Calculated properties

We ran HSE06@PBE on monoclinic MoZrO5 (Pm) and found that its calculated E_g is 2.42 eV.
We ran HSE06@PBE on monoclinic Al3InZn2O8 (Cm) (+2% [100] uniaxial strain, lateral dimensions fixed) and found that its calculated E_g is 3.79 eV.
We ran HSE06@PBE on α-MoO3 (Pnma) (+2% uniaxial strain along [100]) and found that its calculated E_g is 3.30 eV. When unstrained MoO3 (orthorhombic alpha-MoO3, Pnma) is measured, the band gap is 3.2 eV.
When tetragonal indium monosulfide (InS) (I4/mcm) (+0.75% uniaxial strain parallel to [110]) is calculated with DFT (PBEsol), the calculated E_g is 0.00 eV. In experiments on unstrained InS (β, orthorhombic, Pnnm), the band gap is 2.07 eV (indirect).
When orthorhombic Hf2CSi (Pmmn) is calculated with optB88-vdW, the calculated E_g is 0.00 eV.
When Ag2S (P43212) is calculated with LDA+SOC, the calculated E_g is 0.00 eV. In experiments on Ag2S (monoclinic phase I (distorted anti-PbCl2 type), P21/c), the band gap is 0.9 eV (synchrotron IR transmission).
When tetragonal Cd2SeS (P-4m2) (+2% uniaxial strain parallel to [100]) is calculated with DFT (r2SCAN), the calculated E_g is 1.22 eV.
We ran DFT (PBE) on monoclinic WNbTa2Se8 (P2/m) and found that its calculated E_g is 0.00 eV.